Crystal & Symmetry & lab value & Method & Bulk elastic modulus [GPa] \\
\hline
OsPa & Cmcm, no. 63 & - & r2SCAN meta-GGA & 180 \\
AgPSe & Pnma, no. 62 & - & r2SCAN meta-GGA & 53 \\
V$_3$Ti & Fm$\bar{3}$m, no. 225 & - & r2SCAN meta-GGA & 100 \\
GaZnPt & Pnma, no. 62 & - & r2SCAN meta-GGA & 138 \\
ScCu$_3$O$_6$ & Cmmm, no. 65 & - & r2SCAN meta-GGA & 194 \\
NbP (niobium phosphide) & I4$_1$md, no. 109 & bulk modulus = 207 GPa (synchrotron XRD in a diamond anvil cell) & DFT (PBEsol) & 203 \\
Al$_2$IrMn & P4/mmm, no. 123 & - & r2SCAN meta-GGA & 141 \\
Mg8In7WF40 & C2 & - & r2SCAN meta-GGA & 93 \\
hexagonal close-packed ruthenium & - & bulk modulus = 321 GPa (hexagonal) & r2SCAN meta-GGA & 340 \\
InZn$_3$La & I4mm, no. 107 & - & r2SCAN+rVV10 & 74 \\
AgKPr$_2$S$_4$ & Cmcm, No. 63 & - & r2SCAN+rVV10 & 50 \\
TaSbO$_5$ & C2/c, no. 15 & - & r2SCAN meta-GGA & 222 \\